First-principles data

| Compound | Symmetry | System | Method | Remark | Mean atomic volume [Å³/atom] | measured |
|---|---|---|---|---|---|---|
| triclinic Na4In4As3P | P1 | - | GGA-PBEsol | - | 26 | - |
| orthorhombic K2Cu2STe | Amm2 | - | SCAN | - | 31 | - |
| orthorhombic ordered GaAs0.5Sb0.5 | Aem2 | - | r2SCAN meta-GGA | - | 26 | - |
| trigonal Na2LiTiCl6 | P-3m1 | - | HSE06 hybrid DFT | - | 27 | - |
| Mn3Ru3Pt2Ni2 | P4mm | - | GGA-PBEsol | not the ground state | 13 | - |
| SrTlO6Cl | P312 | - | GGA-PBEsol | - | 14 | - |
| AuAlGeSe4 | I-4 | - | WC | - | 24 | - |
| orthorhombic YCu2BiO2Se2 | Cmm2 | Cmm2 order | GGA-PBEsol | - | 16 | - |
| tetragonal CaCuZn2Se4 | I-42m | - | r2SCAN meta-GGA | - | 25 | - |
| Z-phase TaCrN | - | - | LAK | - | 11 | - |
| CsMoSeO6 | P312 | - | SOGGA | - | 17 | - |
| monoclinic HfMoSn2Se8 | C2/m | -1.5% biaxial strain in the (010) plane | r²SCAN+rVV10 | - | 25 | - |
| orthorhombic Co2Ni3Cu2Al7 | Amm2 | -2% biaxial strain in the (010) plane | GGA-PBEsol | - | 12 | - |
| Sc2Pd6B | Fm-3m | - | r²SCAN-L | - | 15 | - |
| trigonal ordered VS0.8Se1.2 | P3m1 | -3.6% uniaxial strain along [1-100] | rev-vdW-DF2 | - | 18 | - |
| triclinic ordered MgAs0.5P3.5 | P1 | - | PET-OMAD-S (machine-learned potential) | - | 20 | - |
| Ti5Ta4Co | P4/mmm | - | GGA-PBEsol | - | 16 | - |
| triclinic C10H12N2O8S2 | P-1 | - | r²SCAN+D3(BJ) | - | 10 | volume = 10.53 Å³/atom (diffraction) |
| CrSn2 | Fddd | - | SevenNet-0 (machine-learned potential) | - | 20 | volume = 19.60 Å³/atom (diffraction) |
| AuCoS2 | P2/c | - | GGA-PBEsol | - | 16 | - |
| cubic FeZn7 | Fm-3m | - | MACE-MPA-0 (machine-learned potential) | - | 14 | - |
| B2 CoFe | - | - | DFT-LDA | - | 11 | volume = 11.66 Å³/atom (diffraction) |
| tetragonal Ba4CdO5 | I4/m | - | SCAN+rVV10 | - | 19 | - |
| trigonal MgIn2SnO6 | P-3m1 | - | DFT-LDA | doubtful: it relaxed to a cell whose proportions differ from the given one's by over 8% | 13 | - |